Computed values

- Ta4GeC2P (P-6m2, #187): r2SCAN average volume per atom 13.8 A^3/atom
- Sb2Se2Te (C2/m, #12): SCAN+rVV10 average volume per atom 28.9 A^3/atom [experiment: Sb2Se2Te (R3m): volume = 28.79 Å³/atom (diffraction)]
- SiGeTe2I2 (P-1, #2): r2SCAN+rVV10 average volume per atom 35.9 A^3/atom
- ordered Zr0.5Ti0.5Ir3 (P4/mmm, #123): r2SCAN average volume per atom 14.9 A^3/atom
- wurtzite aluminum phosphide (P63mc, #186), +1.6% equibiaxial strain in (0001): PBEsol average volume per atom 20.9 A^3/atom
- magnesium selenide (MgSe) (R3m, #160): PET-OMAD-S (machine-learned potential) average volume per atom 26.2 A^3/atom
- CsRbAuF6 (Cm): PET-MAD-S 1.6 (machine-learned potential) average volume per atom 17.7 A^3/atom
- InHg2CuSe4 (I-42m, #121): rSCAN average volume per atom 27.1 A^3/atom